DFT results

According to DFT-PBEsol, Ge_Sb in Hf3W3Sb2 (No. 155) (25% Ge-doped) has a cell length a of 7.386 angstrom, a lattice parameter c of 9.104 angstrom, a mean dopant-site bond length (CN = 12) of 2.868 angstrom and a relative variation of the volume per atom of -1.549 %.

At the DFT-PBEsol level, Sb_Ti in orthorhombic perovskite BaTiO3 (substituted fraction x = 1/6) shows a cell length a of 4.000 angstrom, a b of 5.673 angstrom, a lattice parameter c of 5.677 angstrom, a mean dopant-site bond length (CN = 6) of 1.997 angstrom and a relative variation of the volume per atom of 0.267 %.

According to r²SCAN+D3(BJ), P_Se (site 3 of 5) in Pt3TeSe5 (No. 156) (20% P-doped) has a cell length a of 3.745 angstrom, a mean dopant-site bond length (CN = 3) of 2.418 angstrom and a relative variation of the volume per atom of -3.298 %.

At the DFT-PBEsol level, V2MnCo (P4/mmm) shows a cell length a of 2.864 angstrom, a lattice parameter c of 5.663 angstrom, a density ρ of 7.712 g/cm^3, a mean NN distance of 2.463 angstrom and a min. internuclear distance of 2.455 angstrom.

According to DFT-PBEsol, Ga_Al (next to 6 Al and 6 Hf) in ZrHf3Al2N2 (No. 156) (12.5% Ga-doped) has a cell length a of 3.179 angstrom, a lattice parameter c of 14.18 angstrom, a mean dopant-site bond length (CN = 12) of 3.045 angstrom and a relative variation of the volume per atom of -0.211 %.

At the DFT-PBEsol level, Be_Al (site 2 of 2) in Ga4Al2SbAs5 (No. 156) (25% Be-doped) shows a cell length a of 4.003 angstrom, a lattice parameter c of 20.01 angstrom, a mean dopant-site bond length (CN = 4) of 2.343 angstrom and a relative variation of the volume per atom of -2.453 %.

According to DFT-r2SCAN, C_B in AlB2-type ZrB2 (substituted fraction x = 1/16) has a cell length a of 3.145 angstrom, a lattice parameter c of 3.565 angstrom, a mean dopant-site bond length (CN = 3) of 1.789 angstrom and a relative variation of the volume per atom of -1.003 %.

According to rev-vdW-DF2, B substituting for C in rhombohedral graphite (C) (R-3m) (under -0.75% of biaxial strain in the (0001) plane, 1 in 32) has a cell length a of 2.447 angstrom, a lattice parameter c of 9.873 angstrom, a mean dopant-site bond length (CN = 3) of 1.471 angstrom and a relative variation of the volume per atom of -0.304 %.

In experiments on ThSe3 (P21/m), the density is 6.77 g/cm³ (ZrSe3 type, X-ray density from lattice parameters, X-ray diffraction). According to r²SCAN+D3(BJ), ThSe3 (No. 11) has a cell length a of 5.751 angstrom, a b of 4.239 angstrom, a lattice parameter c of 9.628 angstrom, a density ρ of 6.690 g/cm^3, a mean NN distance of 2.670 angstrom and an interaxial angle β in the conventional cell of 97.25 deg.

According to DFT-PBEsol, C substituting for Ge (site 3 of 3) in SnSi6Ge7 (R3) (1 in 21) has a cell length a of 10.39 angstrom, a lattice parameter c of 9.634 angstrom, a mean dopant-site bond length (CN = 4) of 2.046 angstrom and a relative variation of the volume per atom of -3.045 %.

In the lab, Cr2S3 (R-3) shows a = 5.939, c = 16.65 Å (rhombohedral). At the DFT-r2SCAN level, rhombohedral Cr2S3 shows a cell length a of 5.954 angstrom and a lattice parameter c of 16.79 angstrom.

According to DFT-PBE, Zn_Pt in orthorhombic PtSi (No. 62) (substituted fraction x = 1/16) has a cell length a of 5.651 angstrom, a b of 3.635 angstrom, a lattice parameter c of 5.999 angstrom, a mean dopant-site bond length (CN = 10) of 2.685 angstrom and a relative variation of the volume per atom of 0.143 %.

At the DFT-PBEsol level, N_O in ceria (CeO2) (No. 225) (substituted fraction x = 1/16) shows a cell length a of 5.406 angstrom, a mean dopant-site bond length (CN = 4) of 2.348 angstrom and a relative variation of the volume per atom of 0.444 %.

At the DFT-PBEsol level, a slab cut parallel to the (101) plane of HfO2 (≈9-Å-thick layer) shows a cell length a of 3.565 angstrom, a b of 6.259 angstrom, a mean NN distance of 2.064 angstrom and a thickness excluding van der Waals radii of 7.406 angstrom.

According to DFT-r2SCAN, Ta3TiSi8 (No. 21) has a cell length a of 8.386 angstrom, a b of 8.617 angstrom and a lattice parameter c of 4.775 angstrom.

According to DFT-PBE, HgZnSSe (No. 160) (at a (0001) biaxial strain of +3%, indices referred to the ordered structure's axes) has a cell length a of 4.229 angstrom and a lattice parameter c of 20.22 angstrom.

At the PBE+D3(BJ) level, Pt3Se4Te2 (P3m1) shows a cell length a of 3.876 angstrom and a lattice parameter c of 14.60 angstrom.

At the DFT-PBEsol level, Sn_In (site 2 of 2) in c-In2O3 (substituted fraction x = 1/16) shows a cell length a of 10.18 angstrom, a mean dopant-site bond length (CN = 6) of 2.104 angstrom and a relative variation of the volume per atom of 0.585 %.

According to DFT-PBEsol, Ni2Cu3 (R-3m) has a cell length a of 2.480 angstrom, a lattice parameter c of 30.56 angstrom, a density ρ of 9.426 g/cm^3, a mean NN distance of 2.480 angstrom and a min. internuclear distance of 2.480 angstrom.

According to DFT-PBEsol, In4AlP3As2 (No. 160) has a cell length a of 4.155 angstrom, a lattice parameter c of 50.95 angstrom, a density ρ of 4.768 g/cm^3, a mean NN distance of 2.511 angstrom and a min. internuclear distance of 2.360 angstrom.

When Sr2CrO4 (I4/mmm) is measured, a = 3.819, c = 12.505 Å (powder XRD). According to DFT-PBEsol, K2NiF4-type Sr2CrO4 has a cell length a of 3.751 angstrom, a lattice parameter c of 12.52 angstrom, a density ρ of 5.488 g/cm^3, a mean NN distance of 2.072 angstrom and a min. internuclear distance of 1.876 angstrom.

According to DFT (LDA), Hg_Li in RbLiO (No. 194) (substituted fraction x = 1/8) has a cell length a of 3.504 angstrom, a lattice parameter c of 8.792 angstrom, a mean dopant-site bond length (CN = 3) of 2.308 angstrom and a relative variation of the volume per atom of 8.832 %.

According to DFT-r2SCAN, N_O in calcite-type ScBO3 (8.33% N-doped) has a cell length a of 4.797 angstrom, a lattice parameter c of 15.39 angstrom, a mean shortest interatomic distance from the doping site of 1.439 angstrom and a relative variation of the volume per atom of 1.199 %.

According to DFT-PBE, Cu_Zn (site 2 of 3) in BeZn3O4 (No. 8) (8.33% Cu-doped) has a cell length a of 11.60 angstrom, a b of 3.109 angstrom, a lattice parameter c of 5.441 angstrom, a mean dopant-site bond length (CN = 4) of 1.989 angstrom and a relative variation of the volume per atom of -0.387 %.

According to DFT-PBEsol, BaSrTi2O6 (No. 123) has a cell length a of 3.942 angstrom, a lattice parameter c of 7.878 angstrom, a density ρ of 5.653 g/cm^3, a mean NN distance of 2.122 angstrom and an average distance from Sr to its 12 nearest neighbors of 2.757 angstrom.

Experiment gives AgCuS (Cmcm) a = 4.06, b = 6.66, c = 7.99 Å (diffraction, on the paper's own axes). At the DFT-PBE level, AgCuS (Cmcm) (under +1.5% of biaxial strain in the (001) plane) shows a cell length a of 4.033 angstrom, a b of 6.940 angstrom and a lattice parameter c of 8.354 angstrom.

According to DFT-PBE, Sn substituting for Sb in InGaPSb (Pmm2) (1 in 8) has a cell length a of 4.176 angstrom, a b of 4.327 angstrom, a lattice parameter c of 6.213 angstrom, a mean dopant-site bond length (CN = 4) of 2.713 angstrom and a relative variation of the volume per atom of -0.129 %.

In experiments on GaSb (F-43m), a = 6.1 Å (300 K). According to DFT-PBE, zinc-blende GaSb (F-43m) has a cell length a of 6.217 angstrom.

According to DFT-PBE, vanadium incorporated on the Ti sublattice in Ti2CGe MAX phase (substituted fraction x = 1/16) has a cell length a of 3.080 angstrom, a lattice parameter c of 12.97 angstrom, a mean dopant-site bond length (CN = 3) of 2.063 angstrom and a relative variation of the volume per atom of -0.890 %.

According to DFT-PBE, Li3As (No. 191) has a cell length a of 4.534 angstrom and a lattice parameter c of 4.930 angstrom.

At the DFT-PBEsol level, Sn_Al in InAlSb2 (No. 160) (+0.75% (0001) biaxial strain ({111} of the parent cubic lattice), 25% Sn-doped) shows a cell length a of 4.518 angstrom, a lattice parameter c of 22.15 angstrom, a mean dopant-site bond length (CN = 4) of 2.874 angstrom and a relative variation of the volume per atom of 1.284 %.

At the DFT-PBEsol level, O_C in Ti2CN (No. 166) (substituted fraction x = 1/7) shows a cell length a of 3.003 angstrom, a lattice parameter c of 14.72 angstrom, a mean dopant-site bond length (CN = 6) of 2.190 angstrom and a relative variation of the volume per atom of -0.179 %.